Simulation summary

compound  symmetry  system  expt.  functional  result
hexagonal Cd  No. 191  -  Cd (P63/mmc): volume 21.59 Å³/atom (diffraction)  PET-OMAD-S (machine-learned potential)  volume per atom 21.4 A^3/atom
monoclinic CuGaW₂O₈  No. 3  [001] axis strained uniaxially by -3.6%  -  r2SCAN  maximum first-shell bond length around copper 2.273 angstrom; mean strain normal to the load axis 1.334 %
trigonal InGaN₂  No. 156  +2% biaxial strain parallel to (0001), zero out-of-plane strain  -  PBEsol  ⟨dNN⟩ 2.016 angstrom; distance from gallium to the closest atom in its first coordination shell 1.939 angstrom; maximum first-shell bond length around gallium 2.059 angstrom
orthorhombic Pr₃Ni₂Ga₂  No. 57  -  -  PBE  unit cell dimension a 5.735 angstrom; lattice parameter b 8.194 angstrom; c-axis lattice parameter 13.12 angstrom
InScSTe₂  -  isolated sheet, biaxial in-plane strain ε = -1%  -  HSE06  computed direct gap Eg,dir 1.767 eV
HfSe2  P21/c  +2% biaxial strain in the (100) plane  unstrained HfSe2 (1T octahedral layered, P-3m1): band gap 1.13 eV  AM05  computed energy band gap 0.43 eV
monoclinic Zn₆STe₅  No. 8  -  -  Stillinger-Weber (force field)  volume per atom 26.8 A^3/atom
monoclinic Ti₄PtNi₃Si₄  No. 6  (001) biaxial strain, ε = -2.4%  -  r2SCAN  maximum first-shell bond length around silicon 2.676 angstrom; out-of-plane strain ε⊥ for the (001) orientation 1.715 %